Benchmark for SrFe3(PO4)3 (Imma)

Volume. Calculations give 12.16 Å³/atom with r²SCAN+U. Measurements give 12.06 Å³/atom (diffraction).